compound & symmetry & system & observed & method & remark & result \\
\hline
orthorhombic LaOH & Fddd & under 9 GPa pressure & - & r2SCAN+SOC & - & harmonic average of the effective mass of holes over crystal directions 1.212 m₀ \\
hexagonal ThNa2F6 & P-62m & - & - & r2SCAN meta-GGA & without LO-TO splitting & top zone-centre optical mode 461 cm-1 \\
rocksalt iron mononitride & - & - & - & r2SCAN meta-GGA & not the ground state; doubtful & largest atomic spin magnetic moment 3.076 μB \\
orthorhombic lithium iron(II) chloride & Cmmm & - & - & PET-OMat-S (machine-learned potential) & - & VRH shear modulus G 12.89 GPa; VRH Young's modulus 32.67 GPa \\
orthorhombic Hf2GeO6 & Immm & - & - & SevenNet-0 (machine-learned potential) & without LO-TO splitting & top zone-centre optical mode 666 cm-1 \\
monoclinic Hg5CdTe6 & C2 & - & - & PW91 & doubtful: it includes the strain energy of another functional's geometry & E_form -0.15 eV atom⁻¹ \\
rhombohedral TlLuSSe & R3m & - & - & MACE-MPA-0 (machine-learned potential) & - & single-crystal elastic constant C44 24.60 GPa; Poisson's ratio ν_H in the Hill approximation 0.232; polycrystalline longitudinal sound velocity 3.139 km s⁻¹; transverse wave speed c_T in a polycrystalline solid 1.855 km s⁻¹; Debye characteristic temperature from elastic data 203.8 K \\
tetragonal NiRuSi2 & P4/mmm & under 1.5 GPa pressure & - & DFT (PBEsol) & - & atomic volume 11.6 Å³ per atom \\
PtSn2ZrSe8 & - & 2D sheet, in-plane strain: +0.75%, biaxial & - & PET-OMAD-S (machine-learned potential) & - & strain energy per atom 0.957 meV per atom; average in-plane stress (tensile positive) 0.498 N/m \\
tetragonal SnPbCs2I6 & P4/m & biaxial ε_∥ = -1%, (001) plane & - & DFT (PBEsol) & - & strain energy per atom 1.051 meV per atom; average in-plane stress (tensile positive) -0.349 GPa \\
rhombohedral Zn2Pb3S3Se2 & R3m & - & - & PET-OMat-S (machine-learned potential) & - & atomic volume 26.7 Å³ per atom \\
trigonal SnLi2N2 & P-3m1 & - & - & DFT (PBEsol) & - & a 3.257 Å; c-axis length 5.441 Å; density 5.336 g/cm3; average nearest-neighbour interatomic distance 2.093 Å; shortest Sn nearest-neighbour distance 2.249 Å; longest center-to-vertex distance in the Sn coordination polyhedron 2.249 Å \\
cubic W8Ni3Co & Pm-3m & - & - & LAK & - & net spin moment 0.31 μB per atom \\
Pd2SiGe & Pmc21 & - & - & DFT (PBEsol) & - & density 8.571 g/cm3; average nearest-neighbour interatomic distance 2.451 Å; a 3.514 Å; b-axis lattice constant 6.154 Å; c-axis length 5.618 Å; Pd-site bond length averaged over the 10 nearest neighbours 2.685 Å \\
monoclinic TiZrN2 & Cm & - & - & DFT (PBEsol) & - & N(E) within ~0.4 eV of E_F 0.379 states/eV per atom; E − E(C2/m ordering) 9.415 meV per atom \\
FeSn2 & I4/mcm & spins ferromagnetic & FeSn2 (C16 (CuAl2 type), I4/mcm): ordered moment = 1.64 μB (for Fe, 5 K) & rSCAN & - & N(E) within ~0.4 eV of E_F 0.458 states/eV per atom; spin polarization P close to the Fermi level -15.94 %; largest atomic spin magnetic moment 2.123 μB \\
rhombohedral hafnium titanate & R-3m & - & - & TPSS & - & m_e* 1.04 m₀ \\
hexagonal Mo3WS8 & P-6m2 & biaxial ε_∥ = -1.6%, (0001) plane & - & rVV10 & - & strain along the (0001) plane normal 0.744 % \\
westerveldite (iron arsenide) & - & biaxial ε_∥ = -2.4%, (010) plane & unstrained FeAs (orthorhombic MnP-type, Pnma): ordered moment = 0.5 μB (powder, for Fe, 12 K, neutron diffraction) & WC & - & largest atomic spin magnetic moment 1.135 μB \\
alpha-lithia & - & biaxial ε_∥ = +3.6%, (110) plane & - & HSE06+D3(BJ) & - & calculated E_g^dir 6.554 eV \\
orthorhombic Sn2AgNi5 & Amm2 & - & - & vdW-DF-cx & - & atomic volume 13.5 Å³ per atom \\
orthorhombic MoW2O9 & Cmmm & uniaxial strain ∥ [100]: +2%, transverse dimensions constant & - & DFT (PBE) & - & calculated E_g^dir 0.903 eV \\
rhombohedral Cu3AgPt & R3m & - & - & DFT (PBE) & - & N(E) within ~0.2 eV of E_F 0.337 states/eV per atom \\
orthorhombic WTeO3Se3 & Cmm2 & under 4 GPa pressure & - & DFT-LDA & - & atomic volume 21.2 Å³ per atom \\